First-principles data

tetragonal Cr1 F4 Rb1 (space group P4/mmm, #123)
functional: r²SCAN+U
cell volume per atom: 16 Å^3/atom

ThMnBiN (space group P4/nmm)
functional: r²SCAN+rVV10
cell volume per atom: 22 Å^3/atom

monoclinic Mo1 Nb2 S8 Ta1 (space group Cm, #8)
functional: r²SCAN+rVV10
cell volume per atom: 19 Å^3/atom

orthorhombic Cd1 Te4 Y2 (space group Pnma, #62)
functional: r²SCAN+rVV10
cell volume per atom: 35 Å^3/atom

rhombohedral C3 Nb2 V2 (space group R-3m, #166)
functional: r2SCAN meta-GGA
cell volume per atom: 11 Å^3/atom

hexagonal B1 Nb6 Si2 (space group P-62m, #189)
functional: GGA-PBE
cell volume per atom: 16 Å^3/atom

monoclinic FeWO4 (iron(II) tungstate) (space group Pc, #7)
functional: r²SCAN+U
cell volume per atom: 13 Å^3/atom
expt.: FeWO4 (P2/c): volume 11.25 Å³/atom (diffraction)

tetragonal Fe2 Mn5 Se8 (space group P-42m, #111)
functional: r2SCAN meta-GGA
cell volume per atom: 25 Å^3/atom

tetragonal N1 Te1 Th1 (space group P4/nmm, #129)
functional: r²SCAN+rVV10
cell volume per atom: 22 Å^3/atom

LiBr (space group R-3m)
functional: r²SCAN+D4
cell volume per atom: 25 Å^3/atom
expt.: LiBr (Fm-3m): volume 20.81 Å³/atom (diffraction)

hexagonal B2 Co3 Ta1 (space group P6/mmm, #191)
functional: GGA-PBE
cell volume per atom: 10 Å^3/atom

tetragonal B2 C2 La1 (space group P4/mbm, #127)
functional: r2SCAN meta-GGA
cell volume per atom: 12 Å^3/atom
expt.: volume 11.55 Å³/atom (diffraction)

monoclinic Br1 Cl2 Si1 (space group C2/m, #12)
functional: r²SCAN+D4
cell volume per atom: 31 Å^3/atom

γ''-NbNi3 (space group I4/mmm), no spin
functional: r2SCAN meta-GGA
cell volume per atom: 12 Å^3/atom
expt.: NbNi3 (I4/mmm): volume 12.14 Å³/atom (diffraction)

orthorhombic Cl5 Cs2 In1 (space group Cmcm, #63)
functional: r²SCAN+rVV10
cell volume per atom: 34 Å^3/atom

orthorhombic Nb1 S4 Ta5 (space group Aem2, #39)
functional: r²SCAN+rVV10
cell volume per atom: 18 Å^3/atom

orthorhombic C1 Cr3 Ge1 (space group Cmcm, #63)
functional: GGA-PBE
cell volume per atom: 11 Å^3/atom

trigonal MgSO4 (magnesium sulphate) (space group P3121, #152)
functional: GGA-PBE
cell volume per atom: 15 Å^3/atom
expt.: MgSO4 (Pnma): volume 11.35 Å³/atom (293 K, diffraction)

hexagonal Ba1 Pd2 Zn3 (space group P6/mmm, #191)
functional: r2SCAN meta-GGA
cell volume per atom: 20 Å^3/atom

rhombohedral Ge2 Mg1 O6 Pb1 (space group R-3, #148)
functional: r²SCAN+rVV10
cell volume per atom: 12 Å^3/atom

orthorhombic Fe1 La1 Pt4 (space group Cmmm, #65)
functional: r2SCAN meta-GGA
cell volume per atom: 18 Å^3/atom

rock-salt scandium monophosphide
functional: GGA-PBE
cell volume per atom: 19 Å^3/atom
expt.: volume 18.74 Å³/atom (diffraction)

orthorhombic Br1 Cl2 Mn1 (space group Immm, #71)
functional: r²SCAN+U
cell volume per atom: 26 Å^3/atom

SiH3(OH) (space group Cc)
functional: rev-vdW-DF2
cell volume per atom: 11 Å^3/atom

hexagonal Ni2 Sc1 Sn1 (space group P63/mmc, #194)
functional: GGA-PBE
cell volume per atom: 16 Å^3/atom
expt.: Ni2 Sc1 Sn1 (Fm-3m): volume 15.10 Å³/atom (diffraction)

Cs2Li2MgCrTe4 (space group C2/m)
functional: r2SCAN meta-GGA
cell volume per atom: 34 Å^3/atom

LaMnGa3 (space group I-4m2)
functional: r2SCAN meta-GGA
cell volume per atom: 20 Å^3/atom

tetragonal Ag1 Pb2 Pt2 Y2 (space group P-4m2, #115)
functional: r2SCAN meta-GGA
cell volume per atom: 23 Å^3/atom

rhombohedral Ag3 K2 Rb1 Sb2 (space group R-3m, #166)
functional: HSE06 hybrid DFT
cell volume per atom: 33 Å^3/atom

Mn2F5 (space group P-1)
functional: r²SCAN+U
cell volume per atom: 13 Å^3/atom

MnCl3 (space group C2/c)
functional: r²SCAN+U
cell volume per atom: 22 Å^3/atom

Tl2ZnBr4 (space group P42/mcm)
functional: r2SCAN meta-GGA
cell volume per atom: 33 Å^3/atom